Simulation summary

DFT-PBEsol gives a neutral La vacancy (8-fold site) in La5SnGe2 (Fmmm) (32-atom cell) (remark: doubtful: this method may have relaxed the cell to another structure than the given one) a N(E) within ~0.4 eV of E_F of 1.010 states/eV per atom.

DFT-PBEsol predicts that Al3N2As (P3m1) has a N(E) within ~0.4 eV of E_F of 0.171 states/eV per atom.

DFT-HSE06 gives a Pt_Co center (site 10 of 10) in Cu2Co5 (P3m1) (10% Pt doping) a N(E) within ~0.4 eV of E_F of 0.315 states/eV per atom, a spin polarization near the Fermi level of -29.53 %, a net magnetic moment of the simulation cell (spin only) of 16.73 μ_B and a maximum atom-resolved spin moment of 2.097 μ_B.

r2SCAN+rVV10 gives a neutral Ni_Cu center (next to 12 Cu and 1 Ni) in Cu4Ag2Ni (I4mm) (35-atom supercell) a N(E) within ~0.4 eV of E_F of 0.464 states/eV per atom.

HISS gives La substituting for Eu in EuIrAl4Si2 (P4/mmm) (1 in 4) a N(E) within ~0.4 eV of E_F of 0.196 states/eV per atom, a spin polarization near the Fermi level of 3.19 %, a net magnetic moment of the simulation cell (spin only) of 20.85 μ_B and a maximum atom-resolved spin moment of 6.949 μ_B.

DFT-PBEsol predicts that Co15MnIr8W8 (Cm) has a N(E) within ~0.4 eV of E_F of 0.795 states/eV per atom, a spin polarization near the Fermi level of 0.41 % and a maximum atom-resolved spin moment of 0.484 μ_B.

r2SCAN+SOC predicts that an Al_In center in In4Ag3Ba (P4/mmm) (12.5% Al doping) has a N(E) within ~0.4 eV of E_F of 0.449 states/eV per atom.

DFT-PBEsol gives a neutral Te-on-As antisite (site 2 of 2) in La6BiAs3Te2 (P-1) (36-atom cell) a N(E) within ~0.4 eV of E_F of 0.409 states/eV per atom.

DFT-HSE06 predicts that a neutral V_Al center (next to 4 Al, 4 Pt and 4 Ti) in Al3PtTi2 (Cmmm) (36-atom supercell) has a N(E) within ~0.4 eV of E_F of 0.414 states/eV per atom.

SOGGA predicts that a neutral Ag vacancy in Ni4AgIn (F-43m) (24-atom cell) (remark: not the ground state; doubtful) has a N(E) within ~0.4 eV of E_F of 1.125 states/eV per atom.

DFT-r2SCAN predicts that Cd substituting for V in 1T-VS2 (P-3m1) (1 in 9) has a N(E) within ~0.4 eV of E_F of 0.536 states/eV per atom, a spin polarization near the Fermi level of 73.98 %, a net magnetic moment of the simulation cell (spin only) of 6.053 μ_B and a maximum atom-resolved spin moment of 1.152 μ_B.

N12 gives Li14Cu2O9 (P-3) a N(E) within ~0.4 eV of E_F of 0.395 states/eV per atom, a spin polarization near the Fermi level of -60.93 % and a maximum atom-resolved spin moment of 0.474 μ_B.

DFT-r2SCAN predicts that Fe3Ge (Cmcm) has a N(E) within ~0.4 eV of E_F of 0.547 states/eV per atom, a spin polarization near the Fermi level of -21.32 % and a maximum atom-resolved spin moment of 2.504 μ_B. Experimentally, Fe3Ge (Pm-3m) has an ordered moment of 2.2 μB (for Fe, by magnetisation measurements).

HSE12 gives a Cl_O center (site 3 of 3) in Ru2O5 (C2/c) (on 1 of 20 sublattice sites) a N(E) within ~0.4 eV of E_F of 0.187 states/eV per atom.

DFT-PBEsol gives Zn2Ir4TiHf (P4/mmm) (remark: doubtful) a N(E) within ~0.4 eV of E_F of 0.208 states/eV per atom.

DFT-r2SCAN predicts that a Tl_Ga center in GaZnMg6 (I4/mmm) (on 1 of 5 sublattice sites) (remark: doubtful) has a N(E) within ~0.4 eV of E_F of 0.350 states/eV per atom.

HSEsol predicts that a Pt_Rh center in Pd7Rh (Fm-3m) (on 1 of 4 sublattice sites) has a N(E) within ~0.4 eV of E_F of 1.171 states/eV per atom.

vdW-DF2 predicts that Sb substituting for Sn (site 1 of 2) in Ba2AuSn3 (Fmmm) (1 in 12) has a N(E) within ~0.4 eV of E_F of 0.406 states/eV per atom.

DFT (LDA) predicts that a Co_Au center in beta-AuTi3 (Pm-3n) (12.5% Co doping) has a N(E) within ~0.4 eV of E_F of 1.191 states/eV per atom.

DFT-PBEsol predicts that GaIr6Ru (P4/mmm) has a N(E) within ~0.4 eV of E_F of 0.695 states/eV per atom.

DFT-HSE06 predicts that a neutral Ag vacancy in Zr2AgIn (I4/mmm) (32-atom cell) has a N(E) within ~0.4 eV of E_F of 0.815 states/eV per atom.

DFT-PBEsol predicts that a N_C center (next to 2 Hf and 4 Zr) in Zr2Hf5C7 (I4/mmm) (14.3% N doping) has a N(E) within ~0.4 eV of E_F of 0.155 states/eV per atom.

r2SCAN+SOC predicts that NbRb2F6 (P-3m1) has a N(E) within ~0.4 eV of E_F of 0.865 states/eV per atom.

r2SCAN+D3(BJ)-ATM gives rock-salt zirconium(IV) carbide a N(E) within ~0.4 eV of E_F of 0.135 states/eV per atom.

v2-sregTM predicts that a neutral C_i center in ZrLaN2 (R-3m) (28-atom supercell) has a N(E) within ~0.4 eV of E_F of 0.250 states/eV per atom.

MS0 gives Ag2V3SbS6 (P-62m) a N(E) within ~0.4 eV of E_F of 0.520 states/eV per atom.

HSE12 predicts that As substituting for Si in Co2CuSi2 (P4/mbm) (1 in 12) has a N(E) within ~0.4 eV of E_F of 0.178 states/eV per atom.

v2-sregTM predicts that a Pt_In center in D019 InTi3 (P63/mmc) (on 1 of 6 sublattice sites) has a N(E) within ~0.4 eV of E_F of 1.292 states/eV per atom.

DFT-PBEsol gives a neutral Co_Zn center in ZnCoY2 (Fm-3m) (32-atom supercell) a N(E) within ~0.4 eV of E_F of 0.747 states/eV per atom, a spin polarization near the Fermi level of -3.82 %, a net magnetic moment of the simulation cell (spin only) of 2.716 μ_B and a maximum atom-resolved spin moment of 0.723 μ_B.

DFT-HSE06 gives AgRuSc4 (P4/mmm) a N(E) within ~0.4 eV of E_F of 0.608 states/eV per atom.

DFT-r2SCAN gives AuFe8 (C2/m) a N(E) within ~0.4 eV of E_F of 0.572 states/eV per atom, a spin polarization near the Fermi level of -54.11 % and a maximum atom-resolved spin moment of 2.764 μ_B.

DFT-HSE06 gives Mo substituting for Al in V2AlC MAX phase (P63/mmc) (1 in 8) a N(E) within ~0.4 eV of E_F of 0.424 states/eV per atom.